Compound	Space group	System	Method	Remark	Result	observed
AgRb3Te	#176	-	PBEsol	doubtful	DOS near EF (about ±0.2 eV) 0.431 states/eV per atom	-
Ba2FeWO6	Fm-3m	-	AM05	-	DOS near EF (about ±0.2 eV) 0.240 states/eV per atom; near-EF spin polarization -100 %; largest on-site spin moment 3.647 μ_B	Ba2FeWO6 (I4/m): ordered moment 3.49 μB (for Fe, 10 K, neutron powder diffraction)
Ag2Au3Ba	#191	-	LDA	-	DOS near EF (about ±0.2 eV) 0.506 states/eV per atom	-
Y2ZnIn	Fm-3m	-	r2SCAN+SOC	-	DOS near EF (about ±0.2 eV) 0.640 states/eV per atom; average band velocity magnitude at EF 3.767 10⁵ m/s	-
CoIn4IrSr2	#38	-	HSEsol	-	DOS near EF (about ±0.2 eV) 0.493 states/eV per atom	-
Hf2GeN	P63/mmc	-2.4% biaxial strain in the (0001) plane	r2SCAN-L	-	DOS near EF (about ±0.2 eV) 0.343 states/eV per atom; strain energy 11.45 meV atom⁻¹; mean biaxial stress (tension positive) -5.043 GPa	-
Ir4NiSi2	#166	biaxial ε∥ = +4.5%, (0001) plane	r2SCAN	-	DOS near EF (about ±0.2 eV) 0.625 states/eV per atom; strain energy 77.87 meV atom⁻¹; mean biaxial stress (tension positive) 19.07 GPa	-
B2 MnNi	#221	-	r2SCAN-L	-	DOS near EF (about ±0.2 eV) 0.717 states/eV per atom; average band velocity magnitude at EF 3.312 10⁵ m/s; near-EF spin polarization -56.54 %; largest on-site spin moment 3.697 μ_B	-
Ta3W	#63	at the lattice parameters of V3W	PBEsol	-	DOS near EF (about ±0.2 eV) 0.793 states/eV per atom	-
HgSeSn	#67	6 GPa	r2SCAN+SOC	-	DOS near EF (about ±0.2 eV) 0.137 states/eV per atom	-
AgScTi	#129	-	r2SCAN	-	DOS near EF (about ±0.2 eV) 0.983 states/eV per atom; unscreened plasma energy averaged over polarisation directions 3.842 eV; in-plane Drude plasma frequency 4.263 eV; c-axis Drude plasma frequency 2.818 eV; product of resistivity and electron mean free path, averaged over directions 11.97 10⁻¹⁶ Ω m²; ρλ figure of merit for basal-plane transport 9.606 10⁻¹⁶ Ω m²	-
V3Hg	Pm-3n	-	HSE06	-	DOS near EF (about ±0.2 eV) 0.391 states/eV per atom; near-EF spin polarization 18.76 %; largest on-site spin moment 0.866 μ_B	-
CoCuGa2Ni	#156	-	PBEsol	-	DOS near EF (about ±0.2 eV) 0.616 states/eV per atom; Voigt–Reuss–Hill shear modulus 55.30 GPa; Hill-averaged Young's modulus 148.2 GPa; elastic stiffness c11 244.3 GPa; elastic stiffness c12 133.3 GPa; elastic stiffness c13 82.97 GPa	-
PtCo4Pd	P2/m	-	r2SCAN	-	DOS near EF (about ±0.2 eV) 0.778 states/eV per atom; near-EF spin polarization -59.54 %; largest on-site spin moment 2.039 μ_B	-
AlCInTi2	#123	-	LDA	-	DOS near EF (about ±0.2 eV) 0.709 states/eV per atom	-
Al3Nb2	#83	at the lattice parameters of Zr2Al3	r2SCAN	-	DOS near EF (about ±0.2 eV) 0.525 states/eV per atom	-